Computed values

Crystal & Space group & Case & Theory & Remark & Cell volume per atom [Å^3/atom] & experiment \\
\hline
InGaPSb & R3m & - & LAK & - & 28.7 & - \\
CrTlK$_2$F$_6$ & Fm$\bar{3}$m & - & PBE & - & 18.8 & - \\
Ti$_6$BSi$_2$ & P$\bar{6}$2m & - & PBE & - & 14.7 & volume = 14.86 Å³/atom (diffraction) \\
VO$_2$ & Pnma & - & MACE-MPA-0 (machine-learned potential) & doubtful: it relaxed to a cell whose proportions differ from the given one's by over 8% & 16.6 & VO2 (P21/c): volume = 9.84 Å³/atom (diffraction) \\
MnZn3 & P4/mmm & +0.8% biaxial strain in the (001) plane & LDA & - & 12.7 & unstrained MnZn3 (Pm-3m): volume = 14.38 Å³/atom (diffraction) \\
zinc-blende ZnSe & F$\bar{4}$3m & - & PBEsol & - & 23.0 & volume = 22.55 Å³/atom (diffraction) \\
SnGe$_2$SiO$_8$ & C2/m & - & PBEsol & - & 9.6 & - \\
Al$_3$MgB$_8$ & Fmmm & - & r2SCAN & - & 8.6 & - \\
ZrHfN$_2$ & C2/m & - & PBE & - & 11.9 & - \\
Sb2S3 & C2/m & -3% uniaxial strain along [100] & revPBE+D3(BJ) & - & 22.2 & unstrained Sb2S3 (Pnma): volume = 24.22 Å³/atom (128 K, diffraction) \\
NbTi$_2$Zr$_4$N$_7$ & R$\bar{3}$m & -0.5% (0001) biaxial strain & MACE-MPA-0 (machine-learned potential) & - & 11.2 & - \\
Ga$_4$Cu$_4$NiPt & P4mm & - & PBEsol & - & 13.1 & - \\
GaBi$_5$Se$_4$Te$_5$ & P3m1 & - & PBE+D3(BJ) & - & 29.8 & - \\
ZrSi$_2$O$_6$ & C222 & uniaxially strained by -1% along [100] & PBE & - & 17.4 & - \\
ScPb2TaO6 & Pmm2 & -0.5% biaxial strain in the (001) plane & MACE-MPA-0 (machine-learned potential) & - & 14.2 & - \\
Al$_6$NAs$_5$ & P3m1 & - & GFN1-xTB (tight binding) & - & 20.0 & - \\